Calculated properties

PET-OMat-S (machine-learned potential) run on 2H-copper aluminum dioxide finished: orientation-averaged phonon thermal conductivity at 300 K = 45.51 W m⁻¹ K⁻¹, lattice thermal conductivity κ_⊥ (normal to c) at 300 K = 44.43 W m⁻¹ K⁻¹, c-axis lattice thermal conductivity at 300 K = 47.66 W m⁻¹ K⁻¹, lattice thermal conductivity (κ_xx + κ_yy + κ_zz)/3 at 300 K with one isotope per element = 46.08 W m⁻¹ K⁻¹; vs expt.: CuAlO2 (delafossite, R-3m): thermal conductivity = 3.5 W/(m K) (298 K, bulk material), thermal conductivity = 3.5 W/(m K) (298 K)
PET-OMAD-S (machine-learned potential) run on ordered Mg0.5Hg0.5Se [P-4m2] finished: orientation-averaged phonon thermal conductivity at 300 K = 0.973 W m⁻¹ K⁻¹, lattice thermal conductivity κ_⊥ (normal to c) at 300 K = 1.132 W m⁻¹ K⁻¹, c-axis lattice thermal conductivity at 300 K = 0.656 W m⁻¹ K⁻¹, lattice thermal conductivity (κ_xx + κ_yy + κ_zz)/3 at 300 K with one isotope per element = 0.982 W m⁻¹ K⁻¹
PBEsol run on rock-salt magnesium selenide [Fm-3m] finished: orientation-averaged phonon thermal conductivity at 300 K = 11.95 W m⁻¹ K⁻¹, lattice thermal conductivity (κ_xx + κ_yy + κ_zz)/3 at 300 K with one isotope per element = 12.30 W m⁻¹ K⁻¹
PET-OMAD-S+D3(BJ) (machine-learned potential) run on MgZn2O3 [P3m1] finished: orientation-averaged phonon thermal conductivity at 300 K = 32.95 W m⁻¹ K⁻¹, lattice thermal conductivity κ_⊥ (normal to c) at 300 K = 36.19 W m⁻¹ K⁻¹, c-axis lattice thermal conductivity at 300 K = 26.47 W m⁻¹ K⁻¹, lattice thermal conductivity (κ_xx + κ_yy + κ_zz)/3 at 300 K with one isotope per element = 35.50 W m⁻¹ K⁻¹
PET-MAD-S 1.6+D3(BJ) (machine-learned potential) run on ordered Ga0.5Al0.5N [P-4m2] finished: orientation-averaged phonon thermal conductivity at 300 K = 115.9 W m⁻¹ K⁻¹, lattice thermal conductivity κ_⊥ (normal to c) at 300 K = 131.9 W m⁻¹ K⁻¹, c-axis lattice thermal conductivity at 300 K = 83.75 W m⁻¹ K⁻¹, lattice thermal conductivity (κ_xx + κ_yy + κ_zz)/3 at 300 K with one isotope per element = 125.9 W m⁻¹ K⁻¹
PBEsol run on Ga2AsP [P-4m2], 2 + 2 superlattice finished: orientation-averaged phonon thermal conductivity at 300 K = 31.78 W m⁻¹ K⁻¹, lattice thermal conductivity κ_⊥ (normal to c) at 300 K = 34.09 W m⁻¹ K⁻¹, c-axis lattice thermal conductivity at 300 K = 27.17 W m⁻¹ K⁻¹, lattice thermal conductivity (κ_xx + κ_yy + κ_zz)/3 at 300 K with one isotope per element = 32.55 W m⁻¹ K⁻¹; vs expt.: GaP0.5As0.5 (alloy, F-43m): thermal conductivity = 0.14 W/(cm K) (polycrystal, 273 K, Te-, Se- or Si-doped, n = 2-4e18 cm-3)
PET-OMAD-S (machine-learned potential) run on ZnGaAlS4 [I-4] finished: orientation-averaged phonon thermal conductivity at 300 K = 11.46 W m⁻¹ K⁻¹, lattice thermal conductivity κ_⊥ (normal to c) at 300 K = 10.70 W m⁻¹ K⁻¹, c-axis lattice thermal conductivity at 300 K = 12.99 W m⁻¹ K⁻¹, lattice thermal conductivity (κ_xx + κ_yy + κ_zz)/3 at 300 K with one isotope per element = 11.76 W m⁻¹ K⁻¹
r2SCAN run on Li2Cd2PAs [R3m] finished: orientation-averaged phonon thermal conductivity at 300 K = 4.105 W m⁻¹ K⁻¹, lattice thermal conductivity κ_⊥ (normal to c) at 300 K = 4.285 W m⁻¹ K⁻¹, c-axis lattice thermal conductivity at 300 K = 3.745 W m⁻¹ K⁻¹, lattice thermal conductivity (κ_xx + κ_yy + κ_zz)/3 at 300 K with one isotope per element = 4.181 W m⁻¹ K⁻¹
PET-MAD-S 1.6 (machine-learned potential) run on CdP2 (cadmium diphosphide) [I4122] finished: orientation-averaged phonon thermal conductivity at 300 K = 5.035 W m⁻¹ K⁻¹, lattice thermal conductivity κ_⊥ (normal to c) at 300 K = 4.126 W m⁻¹ K⁻¹, c-axis lattice thermal conductivity at 300 K = 6.854 W m⁻¹ K⁻¹, lattice thermal conductivity (κ_xx + κ_yy + κ_zz)/3 at 300 K with one isotope per element = 5.129 W m⁻¹ K⁻¹; vs expt.: CdP2 (P43212): thermal conductivity = 15 W/(m K) (single crystal, 300 K)
PET-OMat-S (machine-learned potential) run on Mg3ZnSe4 [R-3m], at 10 GPa finished: orientation-averaged phonon thermal conductivity at 300 K = 4.153 W m⁻¹ K⁻¹, lattice thermal conductivity κ_⊥ (normal to c) at 300 K = 3.994 W m⁻¹ K⁻¹, c-axis lattice thermal conductivity at 300 K = 4.473 W m⁻¹ K⁻¹, lattice thermal conductivity (κ_xx + κ_yy + κ_zz)/3 at 300 K with one isotope per element = 4.241 W m⁻¹ K⁻¹
PBEsol run on SrO2 (strontium dioxide) [C2/c], (001)-plane biaxial strain: -2.25% (remark: doubtful: two programs disagree under PBEsol) finished: orientation-averaged phonon thermal conductivity at 300 K = 3.677 W m⁻¹ K⁻¹, lattice thermal conductivity (κ_xx + κ_yy + κ_zz)/3 at 300 K with one isotope per element = 3.682 W m⁻¹ K⁻¹
PET-OMat-S (machine-learned potential) run on PtS [P42/mmc], +1% uniaxial strain along [100] finished: orientation-averaged phonon thermal conductivity at 300 K = 57.41 W m⁻¹ K⁻¹, lattice thermal conductivity κ_⊥ (normal to c) at 300 K = 58.16 W m⁻¹ K⁻¹, c-axis lattice thermal conductivity at 300 K = 55.91 W m⁻¹ K⁻¹, lattice thermal conductivity (κ_xx + κ_yy + κ_zz)/3 at 300 K with one isotope per element = 59.90 W m⁻¹ K⁻¹
r2SCAN run on ordered Mg0.75Zn0.25Te [P-43m] finished: orientation-averaged phonon thermal conductivity at 300 K = 11.95 W m⁻¹ K⁻¹, lattice thermal conductivity (κ_xx + κ_yy + κ_zz)/3 at 300 K with one isotope per element = 12.48 W m⁻¹ K⁻¹
PET-MAD-S 1.6 (machine-learned potential) run on ScAlCO [P63mc], +0.8% uniaxial strain along [1-100] finished: orientation-averaged phonon thermal conductivity at 300 K = 23.18 W m⁻¹ K⁻¹, lattice thermal conductivity κ_⊥ (normal to c) at 300 K = 24.47 W m⁻¹ K⁻¹, c-axis lattice thermal conductivity at 300 K = 20.60 W m⁻¹ K⁻¹, lattice thermal conductivity (κ_xx + κ_yy + κ_zz)/3 at 300 K with one isotope per element = 23.20 W m⁻¹ K⁻¹
r2SCAN run on 3C-SiC [F-43m] finished: orientation-averaged phonon thermal conductivity at 300 K = 487.4 W m⁻¹ K⁻¹, lattice thermal conductivity (κ_xx + κ_yy + κ_zz)/3 at 300 K with one isotope per element = 570.1 W m⁻¹ K⁻¹; vs expt.: thermal conductivity = 490 W/(m K) (β (3C), single crystal, 300 K)
r2SCAN run on Cd2HgSeTe2 [Imm2] (remark: doubtful: two programs disagree under PBEsol) finished: orientation-averaged phonon thermal conductivity at 300 K = 1.093 W m⁻¹ K⁻¹, lattice thermal conductivity (κ_xx + κ_yy + κ_zz)/3 at 300 K with one isotope per element = 1.097 W m⁻¹ K⁻¹